Calculations on 10H-lead(II) iodide with r²SCAN+rVV10 yield a volume of 42.4 Å³ per atom. Measurements on PbI2 (R-3m) find a volume of 41.84 Å³/atom (diffraction). With r²SCAN+rVV10, we obtain for monoclinic C₇H₆AgClO₃ (C2/c) a formation energy of -0.37 eV per atom. Calculations on orthorhombic Cu₂CoGeSe₄ (Pmn2₁) with r2SCAN meta-GGA yield a hole mass (along a) of 0.48 m_e, a hole mass (along c) of 2.4 m_e and a hole mass (along b) of 4.4 m_e. Calculations on Ca2CuGa7 (P-4m2) with r2SCAN meta-GGA yield a states at the Fermi level of 0.22 per eV per atom. With r2SCAN meta-GGA, we obtain for orthorhombic Y₅Sn (Cmmm) a mean Bader basin volume (Y) of 26.4 Å³ and a mean Bader basin volume (Sn) of 45.4 Å³. Calculations on hexagonal Y₃PtIn₅ (P6̄2m) with r2SCAN meta-GGA (remark: metallic, and in good metals electrons carry most of the heat) yield a bulk over shear modulus of 1.60, a longitudinal sound speed of 4.25 km/s, a transverse sound speed of 2.48 km/s, a mean sound speed of 2.75 km/s, a Debye temperature of 284 K and a minimum lattice thermal conductivity of 0.61 W/(m K). With r2SCAN meta-GGA, we obtain for rhombohedral Sr₃Pd₈Ag (R3m) a nearest neighbours (Pd–Pd) of 2.70 Å, a nearest neighbours (Pd–Ag) of 3.03 Å and a nearest neighbours (Sr–Pd) of 3.07 Å. Calculations on cubic perovskite praseodymium aluminate with r2SCAN meta-GGA yield a nearest neighbours (Al–O) of 1.88 Å and a nearest neighbours (Pr–O) of 2.66 Å. Calculations on Ba2Pd4AgBi3 (P-4m2) with r²SCAN+rVV10 yield a width of hyperbolic range of 0.00 eV and a mean interband ε2 from 800 to 2500 nm of 25. Calculations on hexagonal HfZr₅ (P6/mmm) with r2SCAN meta-GGA yield a unscreened plasma energy of free electrons of 3.78 eV, a lowest plasmon of 16.27 eV, a sunlight absorbed by an opaque piece of 40 %, a daylight through a 10 nm film of 17 %, a width of hyperbolic range of 0.00 eV and a mean interband ε2 from 800 to 2500 nm of 40. Calculations on orthorhombic Ti₄ZnBi (Cmmm) with r2SCAN meta-GGA yield a nearest neighbours (Ti–Ti) of 2.77 Å, a nearest neighbours (Ti–Zn) of 2.84 Å and a nearest neighbours (Ti–Bi) of 2.88 Å. Calculations on Sr2Ni3CuAs4 (P-4m2) with r2SCAN meta-GGA yield a colour CIELAB (L*) of 66, a colour CIELAB (a*) of 17, a colour CIELAB (b*) of 15 and a colour CIELAB (C*) of 23. Calculations on hexagonal LaHS (P6₃/mmc) with HSE06 hybrid DFT yield a computed band gap of 3.15 eV. Calculations on Sr3Pd3In (Cmcm) with r2SCAN meta-GGA yield a unscreened plasma energy of free electrons of 2.82 eV, a least unscreened plasma energy over polarisations of 1.94 eV, a lowest plasmon of 6.92 eV, a plasmonic quality −ε1/ε2 at 633 nm of 0.51, a sunlight absorbed by an opaque piece of 40 % and a daylight through a 10 nm film of 45 %. With r2SCAN meta-GGA, we obtain for monoclinic Nb₁₅MoO₄₁ (C2) a formation energy of -2.79 eV per atom. Calculations on orthorhombic SrZnMnSe₃ (Cmcm) with r2SCAN meta-GGA yield a nearest neighbours (Zn–Se) of 2.42 Å, a nearest neighbours (Mn–Se) of 2.77 Å and a nearest neighbours (Sr–Se) of 3.14 Å.